Computed values

crystal, space group, lab value, theory, result
blue vitriol (CuSO₄·5H₂O), -, "volume = 8.54 Å³/atom (100 K, diffraction)", r2SCAN+U+rVV10, average volume per atom 8.3 Å³ per atom
C12H14CaN2O8, C2/m, -, r2SCAN+rVV10 shifted to the HSE06 gap, "E_onset (direct absorption, α = 1/μm) 4.42 eV; theoretical absorption onset relative to the band gap 0.44 eV; E_onset (direct absorption, α = 10/μm) 4.59 eV; direct optical absorption coefficient α at λ = 589 nm 0.00 per μm; limiting efficiency of a 0.5-micrometre-thick solar cell based on the direct absorption spectrum 0.0 %"